Calculated properties

Compound; Symmetry; Method; Result; measured
chalcopyrite CuGaTe2; I-42d; an optimally tuned hybrid (PBE-based, with a spin-orbit correction); calculated smallest vertical gap minus fundamental gap at the optimally tuned hybrid level 0.00 eV; -
cotunnite hafnium dioxide; Pnma; r2SCAN; "elastic shear modulus 104 GPa; elastic modulus 275 GPa"; "HfO2 (P21/c): shear modulus 109.2 GPa (powder, sonic resonance at room temperature); HfO2 (monoclinic, P21/c): Young's modulus 240 GPa (298 K)"